orthorhombic RbReN2 (Cmce) / DFT-r2SCAN / bulk modulus 45 GPa
GdRhPd5Bi (P4/mmm) / DFT-r2SCAN / bulk modulus 147 GPa
B1 zirconium(III) nitride / DFT-PBE / bulk modulus 251 GPa [observed: bulk modulus = 248 GPa]
rhombohedral TaReO6 (R-3) / DFT-r2SCAN / bulk modulus 51 GPa
tetragonal Nb2OsB2 (P4/mbm) / DFT-r2SCAN / bulk modulus 298 GPa
Tl2CdSnTe4 (I-42m) / DFT-r2SCAN / bulk modulus 23 GPa
monoclinic Ca3Al2As4 (C2/c) / DFT-r2SCAN / bulk modulus 55 GPa
tetragonal CsPt3In4 (P4/mmm), spin-paired calculation / DFT-r2SCAN / bulk modulus 21 GPa
tetragonal Cr5B3 (I4/mcm) / DFT-r2SCAN / bulk modulus 312 GPa
trigonal TiMnSb2 (P-3m1) / DFT-PBE / bulk modulus 70 GPa
tetragonal Zr4MoSiB2 (I4/mcm) / DFT-r2SCAN / bulk modulus 155 GPa
scheelite-type sodium rhenate(VII) / DFT-PBE / bulk modulus 23 GPa
monoclinic TlLaHf2S6 (C2/m) / DFT-r2SCAN / bulk modulus 27 GPa
tetragonal GdCo4ZnSi3 (P4/mmm) / DFT-r2SCAN / bulk modulus 177 GPa
NaNbO2 (P63/mmc) / r2SCAN+rVV10 / bulk modulus 167 GPa
trigonal CaPbTeO6 (P312) / DFT-r2SCAN / bulk modulus 98 GPa
BaNdTi2O6 (P4/mmm) / DFT-PBE / bulk modulus 172 GPa
tetragonal CaPd2Si2 (I4/mmm) / DFT-r2SCAN / bulk modulus 114 GPa
orthorhombic ReNiOs (Ama2) / DFT-r2SCAN / bulk modulus 359 GPa
rhombohedral Ti3B4C (R-3m) / DFT-PBE / bulk modulus 250 GPa
NbSiP (P4/nmm) / DFT-PBE / bulk modulus 168 GPa
tetragonal Zr2RuCd (P4/mmm) / DFT-r2SCAN / bulk modulus 130 GPa
triclinic Ga2Si4O11 (P-1) / r2SCAN+rVV10 / bulk modulus 68 GPa
tetragonal TiVAs (I4/mmm) / DFT-r2SCAN / bulk modulus 166 GPa
WRe2Ni2Os (Pmma) / DFT-r2SCAN / bulk modulus 336 GPa
orthorhombic Zn2Ru5Se10S2 (Pca21) / DFT-r2SCAN / bulk modulus 129 GPa
HfCrC (P4/nmm) / DFT-r2SCAN / bulk modulus 164 GPa
CsAlTiO4 (C2/m) / r2SCAN+rVV10 / bulk modulus 43 GPa
orthorhombic Li5NI2 (Immm) / r2SCAN+rVV10 / bulk modulus 26 GPa
Rh4CuAl3 (P4/mmm) / DFT-r2SCAN / bulk modulus 213 GPa
LiNbO3-type PbZnO3 / DFT-r2SCAN / bulk modulus 149 GPa
orthorhombic CaGe (Cmcm) / DFT-r2SCAN / bulk modulus 52 GPa